First-principles data

tetragonal Ge2Zn2SeTe3 (P4/mmm, tetragonal) was studied in PW91, where its computed Eg equals 0.00 eV.
cubic AlGa3Sb4 (P-43m, cubic) was studied in hybrid DFT (HSE06), where its computed Eg equals 0.61 eV.
orthorhombic CaCdAsBr (Pmm2, orthorhombic) (pressurized to 2 GPa) was studied in DFT (LDA), where its computed Eg equals 0.00 eV.
trigonal InGaAs2 (P3m1, trigonal) was studied in LAK, where its computed Eg equals 0.46 eV. As measured, Ga0.5In0.5As (alloy, F-43m) has a band gap of 0.72 eV (polycrystal, 300 K, direct, n = 5e16 to 2.5e18 cm-3, photoconductivity).
Within DFT (r2SCAN), trigonal Ge5Si (P-3m1, trigonal) ((0001) biaxial strain, ε = -1%) is found to have a computed Eg of 0.33 eV.
hexagonal magnesium fluoride (P63/mmc, hexagonal) was studied in HSE06@PBE, where its computed Eg equals 7.91 eV. When MgF2 (P42/mnm) is measured, the band gap is 12.0 eV.
Within TASK, 3R-gallium(II) selenide ((0001) biaxial strain, ε = -3%) is found to have a computed Eg of 2.27 eV. In the lab, unstrained GaSe (R3m) shows a band gap of 2.01 eV (295 K, photoluminescence peak).
hexagonal Ga2TeSe (P-6m2, hexagonal) ((0001) biaxial strain, ε = +2.4%) was studied in SCAN, where its computed Eg equals 0.00 eV. Experimentally, GaTe0.5Se0.5 (alloy, monoclinic, C2/m) has a band gap of 1.8 eV (nanostructure, photoluminescence).
Within LDA (VWN), orthorhombic PtPd5Si3 (Amm2, orthorhombic) is found to have a computed Eg of 0.00 eV.
6H-silicon carbide was studied in HSE06@PBE, where its computed Eg equals 2.97 eV. In the lab, it shows a band gap of 3.0 eV (6H, 300 K).
monoclinic SnReS2Se2 (P2/m, monoclinic) was studied in MS2, where its computed Eg equals 0.00 eV.
V2H (I41/amd) (+2% biaxial strain in the (100) plane) was studied in DFT-PBE, where its computed Eg equals 0.00 eV. Experiment gives unstrained VH0.5 (alloy) a band gap of 0 eV (a metal, no gap).
rhombohedral lithium hydroxide (R3m, rhombohedral) was studied in HSE03, where its computed Eg equals 6.45 eV.
Li4GeCO6 (C2) was studied in DFT (LDA), where its computed Eg equals 4.19 eV.
Within DFT-PBEsol, Hg5S4Se (Imm2) is found to have a computed Eg of 0.00 eV.
tetragonal PZT 50/50 (P4mm, tetragonal) (uniaxial strain ∥ [110]: -2%) was studied in DFT (LDA), where its computed Eg equals 1.62 eV.